Computed values

Crystal	Space group	System	Theory	Remark	Result	expt.
CuNi4Se8	F-43m, no. 216	(001)-oriented surface, 14.8 Å thin film	hybrid DFT (HSE06)	-	density of states within about 0.2 eV of the Fermi energy 0.258 states/eV per atom	-
Sr3Ti2AlO9	P-3m1	neutral O vacancy (next to 2 Ti), 45-atom cell, from the pure elements	SevenNet-0 (machine-learned potential)	-	defect formation enthalpy ΔHf -0.48 eV	-
CN7V2W6	P3m1, no. 156	-	MACE-MPA-0 (machine-learned potential)	-	second-order elastic constant C44 135.0 GPa; VRH Poisson's ratio 0.312	-
Bi2F2OSr2Ti2	I4/mmm, no. 139	(100)-oriented surface, 4.1 Å thin film	HISS+SOC	doubtful: this k-mesh is coarse for a metal	IP 3.58 eV	-
LuNbO4	C2/m, no. 12	(001)-oriented surface, 6.7 Å thin film	hybrid DFT (HSE06)	-	IP 8.26 eV	-
Hg2Te3Zn	P3m1, no. 156	In_Hg (site 1 of 2), 1/8 substitution	PET-OMat-S (machine-learned potential)	-	substitution energy E_sub -0.32 eV	-
Ge2HfNb2Ti	I4mm, no. 107	-	PET-OMat-S (machine-learned potential)	-	bulk modulus K 143 GPa	-
CrNi3S4	P-43m, no. 215	-	DFT (r2SCAN)	-	cell parameter a 5.176 angstrom	-
SnZnS2	Cm	-	rVV10	doubtful: it relaxed to a cell whose proportions differ from the given one's by over 8%	bulk modulus K 31 GPa	-
Br2Cl4Cs2Te	I4/mmm, no. 139	V_Cl⁰, supercell size: 36 atoms	DFT (PBEsol)	-	net μ_spin per cell 1 μB; maximum atom-resolved spin moment 0.332 μB	-
In2SnSrZn	I4mm, no. 107	-	HSE12s	-	density of states within about 0.2 eV of the Fermi energy 0.215 states/eV per atom	-
O4SnZr	Pmma, no. 51	-	r²SCAN+rVV10	-	calculated bandgap 2.52 eV	-
N3PZn2	Cmc21, no. 36	Ge_P, 1/6 substitution	hybrid DFT (HSE06)	-	calculated width of the largest electronic gap close to EF 3.884 eV; calculated ε(lowest unoccupied) − ε(highest occupied) 0.000 eV	undoped N3PZn2 (Cmc21): band gap 4.2 eV (powder, N K-edge X-ray emission and absorption spectroscopy)
thortveitite-type As2Mn2O7	-	(110)-oriented surface, 15.7 Å thin film	DFT (PBEsol)	not the ground state	γ_surf 0.43 J/m2	-
As2Bi2Hf3Zr	P3m1, no. 156	-	DFT (r2SCAN)	-	density of states within about 0.4 eV of the Fermi energy 0.297 states/eV per atom	-
Ba8Pd2Pt3	C2/m, no. 12	(110)-oriented surface, 15.3 Å thin film	hybrid DFT (HSE06)	-	calculated bandgap 0.00 eV	-
Ru3Co4Ge2Si2	P3m1	Pt substituting for Ru (7-fold site), 1 in 9	DFT (PBEsol)	-	substitution energy E_sub -0.52 eV	-
CdCr2O6Sn	R3, no. 146	-	PBEsol+DMFT	-	largest long-lived d-shell local moment in the paramagnetic state 2.933 μB; instantaneous d-shell moment (maximum over sites) 3.064 μB	-
Ge3Se2Sn2Te3	R3m, no. 160	(11-20)-oriented surface, 6.3 Å thin film	hybrid DFT (HSE06)	-	E_vac − E_CBM 4.09 eV	-
AsB4PSb2	I-42m, no. 121	-	MGGAC	-	calculated width of the largest electronic gap close to EF 1.109 eV; calculated ε(lowest unoccupied) − ε(highest occupied) 1.109 eV	-
wurtzite OZn	P63mc, no. 186	Sc_Zn, 1/18 substitution	DFT (PBEsol)	-	optical reflectivity at a wavelength of 589 nm 9.047 %; real part of the complex refractive index at 589 nm 1.857; optical constant k at λ = 589 nm 0.061; real part of the complex refractive index at 193 nm 2.037; optical constant k at λ = 193 nm 0.787	-
AgNi3SbSn2	Cm, no. 8	(010)-oriented surface, 8.2 Å thin film	hybrid DFT (HSE06)	-	density of states within about 0.2 eV of the Fermi energy 0.503 states/eV per atom	-
In3Pt2	P-3m1, no. 164	-	hybrid DFT (HSE06)	-	density of states within about 0.4 eV of the Fermi energy 0.189 states/eV per atom	-
Rh2SnY	I4/mmm, no. 139	Al_Sn, 1/8 substitution	DFT (PBEsol)	-	substitution energy E_sub -0.17 eV	-